{"compound": "Hf1 S2 Te2 Zr1", "space_group": "Cm", "method": "rev-vdW-DF2", "V/N [Å^3/atom]": 26.7}
{"compound": "Al1 B2 N3", "space_group": "I-4m2", "system": "+1% biaxial strain in the (001) plane", "method": "DFT (r2SCAN)", "remark": "without LO-TO splitting", "highest phonon wavenumber at q = 0 (without LO–TO splitting) [cm^-1]": 1111}
{"compound": "Ag1 Fr1 S1", "space_group": "Cmcm", "method": "r2SCAN+rVV10", "me* [m0]": 0.45}
{"compound": "Ca1 H6 Mg2", "space_group": "P4/mmm", "system": "+1.6% biaxial strain in the (110) plane", "method": "r2SCAN+D3(BJ)-ATM", "minimum optical phonon frequency ω_min at the Γ point (imaginary modes negative) [cm^-1]": 137.6, "relative permittivity εr (electronic contribution, averaged over directions)": 3.531, "zero-frequency electronic refractive index (directional average)": 1.879}
{"compound": "Al1 Cu2 In1 Se4", "space_group": "I-4", "method": "hybrid DFT (HSE06)", "remark": "doubtful: it includes the strain energy of another functional's geometry", "formation enthalpy [eV per atom]": -0.71}
{"compound": "Ag1 Pd1 Zn3", "space_group": "C2/c", "system": "at 2.5 GPa", "method": "DFT (PBEsol)", "minimum optical phonon frequency ω_min at the Γ point (imaginary modes negative) [cm^-1]": 50.39}
{"compound": "Ga4Al2P3As3", "space_group": "P-4m2", "method": "r2SCAN+D4", "formation enthalpy [eV per atom]": -0.54}
{"compound": "As2 O2 S3 Sr2", "space_group": "C2/m", "method": "MACE-MPA-0 (machine-learned potential)", "minimum optical phonon frequency ω_min at the Γ point (imaginary modes negative) [cm^-1]": -153.5}
{"compound": "B2 P1 Sb1", "space_group": "R3m", "system": "-1% uniaxial strain along [11-20]", "method": "SevenNet-l3i5+D3(BJ) (machine-learned potential)", "remark": "without LO-TO splitting", "highest phonon wavenumber at q = 0 (without LO–TO splitting) [cm^-1]": 740}
{"compound": "RbBiSeTe", "space_group": "R3m", "method": "DD-RSH-CAM", "computed min. direct gap [eV]": 1.977}
{"compound": "La3 O1 Y1", "space_group": "Pm-3m", "system": "at 0.5 GPa", "method": "MACE-MPA-0 (machine-learned potential)", "minimum optical phonon frequency ω_min at the Γ point (imaginary modes negative) [cm^-1]": 58.00}
{"compound": "N2 Ti3 Zn2 Zr1", "space_group": "Pm", "method": "DFT (r2SCAN)", "average nearest-neighbor distance around Ti (CN = 3) [angstrom]": 2.088, "average nearest-neighbor distance around Zr (CN = 3) [angstrom]": 2.245}
{"compound": "Hf1 Nb3 S6", "space_group": "R-3", "method": "PBEsol+DMFT", "computed band-gap energy [eV]": 0.40}
{"compound": "Ca2 Ni2 Zn1", "space_group": "Immm", "system": "+1.6% biaxial strain in the (100) plane, other dimensions held", "method": "DFT (r2SCAN)", "mean NN distance [angstrom]": 2.679, "shortest Zn–X distance (X in the first shell) [angstrom]": 2.466, "d_max from Zn to its first coordination shell [angstrom]": 2.466}
{"compound": "Ga3 Pt2 Sr1", "space_group": "P6/mmm", "method": "DFT (r2SCAN)", "density of electronic states g(E) within roughly 0.2 eV on either side of the Fermi level [states/eV per atom]": 0.560, "G_VRH [GPa]": 36.73, "Young's modulus E in the Hill approximation [GPa]": 98.80, "C11 [GPa]": 135.5, "C12 [GPa]": 65.53, "C13 [GPa]": 96.94}
{"compound": "Cd1 Pb2 S3", "space_group": "Immm", "method": "SG4", "remark": "without LO-TO splitting", "highest phonon wavenumber at q = 0 (without LO–TO splitting) [cm^-1]": 235}
{"compound": "Bi2 Cu2 Zr1", "space_group": "P-3m1", "method": "PET-OMAD-S (machine-learned potential)", "G_VRH [GPa]": 18.20, "Young's modulus E in the Hill approximation [GPa]": 47.66, "C11 [GPa]": 113.1, "C12 [GPa]": 45.20, "C13 [GPa]": 19.70, "C33 [GPa]": 39.89}
{"compound": "B4 Ta1 V1", "space_group": "P6/mmm", "method": "DFT (PBEsol)", "V/N [Å^3/atom]": 8.4}
{"compound": "CaMgHf2O6", "space_group": "Imm2", "method": "evGW0@r2SCAN", "computed band-gap energy [eV]": 6.04}
{"compound": "Al2 S1 Se3 Tl2", "space_group": "P3m1", "system": "-3% biaxial strain in the (0001) plane, other dimensions held", "method": "DFT (PBEsol)", "strain energy [meV per atom]": 18.59, "mean in-plane normal stress in the tension-positive convention [GPa]": -4.745}
{"compound": "Mn2AlB2 MAB phase", "system": "+2% biaxial strain in the (001) plane", "method": "DFT (PBEsol)", "total magnetic moment per atom [μB/atom]": 0.17}
{"compound": "Cd2 In1 La3", "space_group": "P4/mmm", "method": "r2SCAN+rVV10", "formation enthalpy [eV per atom]": -0.45}
{"compound": "In1 N1", "system": "-1.5% biaxial strain in the (10-10) plane", "method": "PBE0", "computed min. direct gap [eV]": 1.300, "measured": "unstrained In1 N1 (P63mc): band gap 0.7 eV (photoluminescence)"}
{"compound": "Al2 B1 Ga1 Sb4", "space_group": "R3m", "method": "PBEsol+D3(BJ)", "V/N [Å^3/atom]": 25.5}
{"compound": "Ge2 Nb1 Si2 Ti3", "space_group": "Pm", "method": "DFT (LDA)", "remark": "doubtful: it includes the strain energy of another functional's geometry", "formation enthalpy [eV per atom]": -0.68}
{"compound": "Ga3 La1 Sc2", "space_group": "P4/mmm", "method": "HISS", "C33 [GPa]": 115.8, "C44 [GPa]": 68.49, "ν_VRH": 0.247}
{"compound": "In4AsPBi2", "space_group": "I-4", "method": "DFT (r2SCAN)", "formation enthalpy [eV per atom]": -0.20}
{"compound": "Be1 Hg1 Mg2 Se4", "space_group": "R3m", "method": "MACE-MPA-0 (machine-learned potential)", "V/N [Å^3/atom]": 25.4}
{"compound": "Fe1 S2 Tl1", "space_group": "C2/m", "method": "PET-OMat-S (machine-learned potential)", "remark": "not the ground state", "V/N [Å^3/atom]": 23.1, "measured": "volume 23.69 Å³/atom (diffraction)"}
{"compound": "Ba1 In1 O8 Rh3 Sr1", "space_group": "R3m", "method": "DFT (PBEsol)", "me* [m0]": 1.59}
{"compound": "Cs1 Ir3 Rb2 S6", "space_group": "Cm", "method": "hybrid DFT (HSE06)", "minimum optical phonon frequency ω_min at the Γ point (imaginary modes negative) [cm^-1]": 69.61}
{"compound": "Al2 Ba1 Ca1 In2 Te8", "space_group": "P422", "method": "DFT (r2SCAN)", "V/N [Å^3/atom]": 35.9}